compound, space group, system, theory, remark, result, expt.
Sb2O5, "C2/c, No. 15", at a temperature of 300 K, r2SCAN, -, a-axis lattice thermal conductivity 14 W/mK; LTC along the b-axis 17 W/mK; c-axis lattice thermal conductivity 20 W/mK, -
brownmillerite AlFeCa2O5, -, at a temperature of 300 K, r²SCAN+U, -, phonon frequency below which 50% of the heat is carried for a grain size of 100 nm 107 cm^-1; phonon frequency below which 90% of the heat is carried for a grain size of 100 nm 515 cm^-1, -
orthorhombic MgSiN2, Pna21, at 300 K, r2SCAN, -, a-axis lattice thermal conductivity 54 W/mK; LTC along the b-axis 61 W/mK; c-axis lattice thermal conductivity 60 W/mK, "thermal conductivity = 23 W/(m K) (polycrystal, 300 K)"
LaAuOSe, Cmme, at 300 K, r2SCAN, -, a-axis lattice thermal conductivity 3.2 W/mK; LTC along the b-axis 4.1 W/mK; c-axis lattice thermal conductivity 1.1 W/mK, -
Cu3SbS3, P212121, -, r2SCAN, -, dimensionless Fröhlich coupling strength for electrons 0.662; electron polaron binding energy 16 meV; hole Fröhlich parameter α_h 0.608; binding energy E_pol of a hole polaron 15 meV; hole-polaron mass m_pol 1.2 m_e; mean LO phonon frequency ω_LO 24 meV, -
gudmundite (FeSbS), -, conduction electrons, r²SCAN+SOC, "The undoped crystal's own electrons and holes change the coefficient by 10 μV/K or more up to 10¹⁸ per cm³ at 600 K and up to 10²⁰ at 900 K, and the second set's often at heavier doping and lower temperature too. Those values hang on the gap, and on giving electrons and holes the same relaxation time. r2SCAN usually makes a gap too narrow", largest ratio of power factor to scattering time at 300 K 25 ×10¹⁰ W/(m K² s); largest ratio of power factor to scattering time at 600 K 45 ×10¹⁰ W/(m K² s); largest ratio of power factor to scattering time at 900 K 55 ×10¹⁰ W/(m K² s), -
HfCuKS3, "Cmcm, No. 63", positive charge carriers (holes), HSE06+SOC, -, thermoelectric power (TEP) at 900 K with doping of 1e+18 per cubic centimetre 639 μV K⁻¹; thermoelectric power (TEP) at 900 K with doping of 1e+19 per cubic centimetre 441 μV K⁻¹; thermoelectric power (TEP) at 900 K with doping of 1e+20 per cubic centimetre 246 μV K⁻¹; thermoelectric power (TEP) at 900 K with doping of 1e+21 per cubic centimetre 88 μV K⁻¹, -
InYBa2O5, "Cmc21, No. 36", -, r2SCAN, -, spontaneous electric polarisation (P_s) 44.1 μC/cm²; upper limit of the energy barrier to polarisation reversal 78.6 meV per atom; upper bound to the double-well depth of the polar distortion 78.6 meV per atom; upper bound on the theoretical polarization switching field 29.0 MV/cm; energy of the nonpolar reference structure relative to the polar phase 78.6 meV per atom, -